According to HSE06, Ag3Cu (Pmm2) has a N(E) within ~0.2 eV of E_F of 0.228 states/eV per atom, an average Fermi velocity of 12.78 10⁵ m/s, a G_VRH of 28.07 GPa, a Hill Young's modulus E_H of 76.57 GPa, a VRH Poisson's ratio of 0.364 and a speed of sound (longitudinal, polycrystalline) of 3.668 km/s. At the PBEsol level, LaZnSn2Si (I4mm) shows a cell volume per atom of 23.3 Å^3/atom. At the r2SCAN level, Au3Ag4 (Immm) (uniaxial strain ∥ [010]: +3.6%) shows a distance from silver to the furthest atom in its first coordination sphere of 2.953 Å and an average transverse strain of -1.387 %. At the PBEsol level, BaIr (R-3m) (remark: without LO-TO splitting) shows a maximum zone-center phonon frequency (no LO-TO splitting) of 125 cm-1. At the MACE-MPA-0 (machine-learned potential) level, ScGa2AlN4 (P-4m2) (remark: without LO-TO splitting) shows a maximum zone-center phonon frequency (no LO-TO splitting) of 722 cm-1. According to MACE-MPA-0 (machine-learned potential), γ-TeO2 (P212121) has a cell volume per atom of 17.0 Å^3/atom. When TeO2 (P212121) is measured, the volume is 15.23 Å³/atom (diffraction). According to HSE06, BiMoN3 (Cmcm) (ε_biax = -3% in the (001) plane) has a distance from molybdenum to the furthest atom in its first coordination sphere of 1.916 Å and a (001) out-of-plane strain of 1.538 %. At the HSE06 level, BeZn4Se3Te2 (Imm2) (uniaxial strain ∥ [010]: -0.5%) shows a computed minimum direct energy gap of 2.259 eV.